First-principles data

## Ti4AuInC2 (P-6m2)
r2SCAN results
lattice constant a: 3.098 Å
lattice constant c: 13.88 Å
density: 7.588 g/cm³
mean distance to the nearest neighbour: 2.323 Å
shortest distance between two atoms: 2.111 Å

## NbSn2S6, 2D sheet
PBEsol results
lattice constant a: 3.529 Å
lattice constant b: 19.29 Å
height between the outermost atoms: 3.013 Å

## ZnMnSiO5 (P-1), Ta substituting for Mn (site 1 of 2), 1 in 4
r2SCAN results
remark: not the ground state
lattice constant a: 5.158 Å
lattice constant b: 5.413 Å
lattice constant c: 7.059 Å
mean distance from the doped site to its 6 nearest neighbours: 1.972 Å
change in volume per atom: 5.198 %

## Sn2Ge5Se2Te5 (Cm), I substituting for Se (next to 6 Ge), 1 in 6
r2SCAN results
lattice constant a: 7.770 Å
lattice constant b: 4.209 Å
lattice constant c: 24.74 Å
mean distance from the doped site to its 6 nearest neighbours: 3.192 Å
change in volume per atom: 1.441 %

## Au2Cu2Sn (P4/mbm, No. 127)
r2SCAN results
lattice constant a: 6.950 Å
lattice constant c: 3.398 Å

## Ag6CdBi17S30 (Cm, No. 8)
r2SCAN results
lattice constant a: 13.46 Å
lattice constant b: 12.06 Å
lattice constant c: 16.53 Å

## Na2SrSnI6 (R3, No. 146), Se_I (site 1 of 2), 1 in 18
HSE06 results
lattice constant a: 8.078 Å
lattice constant c: 21.86 Å
mean distance from the doped site to its 4 nearest neighbours: 2.905 Å
change in volume per atom: -2.105 %

## SnZrCl6 (R-3, No. 148), Cu_Sn, 1 in 4
HSE06 results
remark: doubtful: the cells may differ in a second way, such as a distortion that only some of them made, so their differences needn't come from the stated change
lattice constant a: 6.729 Å
lattice constant c: 18.82 Å
change in volume per atom: 7.882 %

## BaCaAs2 (P-6m2), Si substituting for As, 1 in 16
r2SCAN results
lattice constant a: 4.776 Å
lattice constant c: 6.426 Å
mean distance from the doped site to its nearest neighbour: 2.400 Å
change in volume per atom: 0.356 %

## SnTeS4 (Pmn21, No. 31), In_Te, 1 in 4
r2SCAN+D3(BJ) results
lattice constant a: 3.702 Å
lattice constant b: 6.429 Å
lattice constant c: 11.86 Å
mean distance from the doped site to its 6 nearest neighbours: 2.624 Å
change in volume per atom: -1.619 %

## PtCoO2 (R-3m, No. 166)
r2SCAN results
lattice constant a: 2.822 Å
lattice constant c: 17.79 Å
expt.: a = 2.823, c = 17.808 Å (delafossite, hexagonal setting, powder XRD)

## Ca2Zn7In (P-4m2, No. 115), Ni_Zn (site 3 of 5), 7.14% Ni
r2SCAN results
lattice constant a: 4.174 Å
lattice constant c: 10.97 Å
mean distance from the doped site to its 4 nearest neighbours: 2.491 Å
change in volume per atom: -1.852 %